First-principles data

With HSEsol, we obtain for cubic Cs$_{2}$NaZnF$_{6}$ (No. 225) (external pressure of 4 GPa) a cell volume per atom of 14.9 Å^3/atom. Calculations on orthorhombic CsPbBr$_{3}$ (caesium lead bromide) (No. 63) with PBEsol yield a cell volume per atom of 37.2 Å^3/atom. Measurements on CsPbBr3 (Pnma) find a volume of 39.66 Å³/atom (293 K, diffraction). With r2SCAN+SOC, we obtain for orthorhombic ZrTa$_{2}$C (No. 65) (ε$_{biax}$ = -1% in the (001) plane) a cell volume per atom of 16.0 Å^3/atom. Calculations on cubic ScAgCuIn (No. 216) with BEEF-vdW yield a cell volume per atom of 18.6 Å^3/atom. Calculations on rhombohedral FeAuF$_{6}$ (No. 148) (ε$_{biax}$ = +0.8% in the (10$\bar{1}$0) plane) with r²SCAN yield a cell volume per atom of 13.8 Å^3/atom. With PET-OMat-S (machine-learned potential), we obtain for hexagonal ScTe (scandium monotelluride) (No. 194) (external pressure of 4.5 GPa) a cell volume per atom of 24.0 Å^3/atom. When ScTe (P63/mmc) at ambient pressure is measured, the volume is 24.71 Å³/atom (293 K, diffraction). Calculations on cubic ZrPtPdMg (No. 216) with HSE03 yield a cell volume per atom of 17.2 Å^3/atom. Calculations on tetragonal GdIr$_{2}$Ga$_{2}$ (No. 139) (-2% [001] uniaxial strain) with MS-B86bl yield a cell volume per atom of 17.6 Å^3/atom.